Calculated properties

At the AM05 level, rock-salt CaS (space group Fm-3m) shows a mean electronic relative permittivity of 5.141, a long-wavelength refractive index (mean over directions) of 2.267 and a birefringence (extraordinary less ordinary index) of 0.000. At the PBE level, LiGaAsCl (space group I212121) (at 6 GPa) (remark: doubtful) shows a mean electronic relative permittivity of 6.939. In the lab, unstrained ZnSe (F-43m) shows an electronic permittivity of 5.9 and a refractive index of 2.4 (mean value). According to PBE, cubic zinc selenide ((001) in-plane biaxial strain of +0.5%) (remark: doubtful) has a mean electronic relative permittivity of 7.508 and a long-wavelength refractive index (mean over directions) of 2.740. At the PBE level, monoclinic InGa5P6 (space group Cm, #8) (remark: doubtful) shows a mean electronic relative permittivity of 10.88 and a long-wavelength refractive index (mean over directions) of 3.298.